Computed values

Calculations on sodium osmium chloride (Na$_2$OsCl$_6$) in R-3 (-1% biaxial strain parallel to (0001)) with HSE06 hybrid DFT yield a highest spin moment of any atom of 1.621 μ_B.
Calculations on Hf3ZrO8 in Cmmm with SevenNet-0 (machine-learned potential) yield a ΔE$_f$ of -3.46 eV per atom.
Calculations on intermetallic Ti$_3$Rh$_5$Al$_4$ in Pmm2 with DFT (PBEsol) yield an average volume per atom of 14.3 Å³ per atom.
Calculations on intermetallic Ru$_2$AgNiAl$_4$ in P4mm with WC yield an average volume per atom of 13.7 Å³ per atom.
With r²SCAN+D3(BJ), we obtain for Br in Cmce an average volume per atom of 31.1 Å³ per atom. In experiments on Br (Cmce), the volume is 32.57 Å³/atom (123 K, diffraction).
Calculations on intermetallic AgTi$_7$ in Fm-3m with vdW-DF yield an average volume per atom of 17.9 Å³ per atom.
Calculations on calcium mercury arsenide (Ca$_3$Hg$_2$As$_4$) in C2/m (lattice parameters set to Ca$_3$Zn$_2$As$_4$ values) with PET-OMat-S (machine-learned potential) yield a modulus of rigidity (Hill average) of 28.27 GPa, an E$_{Hill}$ of 73.50 GPa, an isotropic Poisson ratio (VRH) of 0.300, a longitudinal wave speed c$_L$ in a polycrystal of 3.848 km s⁻¹, a transverse elastic wave velocity in the polycrystal of 2.057 km s⁻¹ and a θ$_D$ from elastic constants of 241.7 K.
Calculations on intermetallic FeCoNi$_4$ in Pmmm with r2SCAN meta-GGA yield a total magnetic moment per atom of 1.23 μB/atom.